| Formula | Symmetry | Case | Functional | Remark | Result | expt. |
|---|---|---|---|---|---|---|
| orthorhombic Ag5CuSn2 | Pmm2 | uniaxially strained by -3% along [100] | r2SCAN meta-GGA | - | average volume per atom 18.0 A^3/atom | - |
| hexagonal VSn2 | P6_422 | - | PW91 | - | calculated bandgap 0.00 eV | - |
| monoclinic ordered CoGe0.25Si0.75 | P2_1 | - | PET-OMat-S (machine-learned potential) | - | formation enthalpy -0.43 eV per atom | - |
| SnHgTeSe | - | nanosheet, in-plane uniaxial ε = -1.5%, ⊥ shortest lattice translation | DFT (PBE) | doubtful: the k-mesh, or the interpolation on it, may be too coarse | average DOS within approximately ±0.2 eV of the Fermi level 0.424 states/eV per atom | - |
| W2Si3C5 | P3m1 | - | DFT-LDA | - | average DOS within approximately ±0.2 eV of the Fermi level 0.354 states/eV per atom | - |
| rhombohedral SiC | R-3m | - | DFT (PBEsol) | without LO-TO splitting | highest-frequency Γ mode without LO–TO splitting 904 cm⁻¹ | SiC (3C (zinc blende), F-43m): highest zone-centre phonon = 797.5 cm⁻¹ (292 K, FTIR reflectance) |
| tetragonal Mn2FeZnC | P4/mmm | - | DFT (PBE) | - | magnetic moment 1.21 μB/atom | - |
| CuAu-I-type MnPd | - | - | DFT-LDA | not the ground state | formation enthalpy 0.07 eV per atom | - |